Pb2SnCdSe4 (space group #6) / WC (remark: doubtful: it includes the strain energy of another functional's geometry) / ΔHf -0.38 eV/atom
PdPtSb2 (space group #164) / HSE06 hybrid DFT / calculated VBM–CBM gap 0.00 eV
PbTiO3 (space group P21/m) / r2SCAN meta-GGA / average volume per atom 15.3 Å³/atom; vs experiment: PbTiO3 (P4mm): volume 12.62 Å³/atom (298 K, diffraction)
ScCu4Al (space group F-43m) / HSE06 hybrid DFT (remark: doubtful: it includes the strain energy of another functional's geometry) / ΔHf -0.30 eV/atom